Simulation summary

[r2SCAN+U] MnTcO3 [#161]: volume = 11.1 Å3/atom
[DFT-r2SCAN] thallous fluoride (TlF) [#57]: electronic contribution to the dielectric constant from r2SCAN = 3.45
[DFT-PBE] CeTa2B2N2 [R-3m]: magnetic moment = 0.00 Bohr magnetons per atom
[r2SCAN+U+rVV10] PbMnO(BO3) [Pnma]: volume = 12.2 Å3/atom [measured: volume 12.30 Å³/atom (299 K, diffraction)]
[DFT-r2SCAN] Ba2AsCl [#166]: calculated minimum vertical gap between the valence and conduction bands = 1.40 eV
[PBEsol+U+V] barium hypomanganate (Ba3Mn2O8) [#166], element: Mn: average linear-response Hubbard U = 7.15 eV, mean extended Hubbard parameter V for metal–ligand pairs (linear response) = 2.24 eV, fraction of d character at the top of the valence band in PBEsol+U+V = 20 %
[DFT-r2SCAN] Ti2Fe3Sb2 [#160]: ΔHf = -0.22 eV atom⁻¹
[r2SCAN+U] NiPdF6 [#225]: ΔHf = -1.71 eV atom⁻¹
[DD-r2SCANH with spin-orbit coupling] Sr2ScF7 [#14]: calculated Eg = 12.44 eV
[DFT-r2SCAN] Li3Ti4O9 [#38]: volume = 10.2 Å3/atom
[DFT-HSE06] IrTeI [#12]: calculated minimum vertical gap between the valence and conduction bands = 1.45 eV
[r2SCAN+U] TiOF2 [P3121]: ΔHf = -3.53 eV atom⁻¹
[DFT-r2SCAN] PbSbO2Cl [#63]: magnetic moment = 0.00 Bohr magnetons per atom
[a study of an altermagnet's splitting in HSE06 (with r2SCAN+U's k-mesh correction)] Fe2SiO4F [#15] (remark: from a coarse k-mesh): mean altermagnetic spin-splitting energy calculated with the HSE06 hybrid functional = 0.391 eV
[DD-r2SCANH] HeAl2F6 [#227]: calculated Eg = 16.20 eV
[DFT-r2SCAN] SrCeN2 [#160]: calculated Eg = 0.00 eV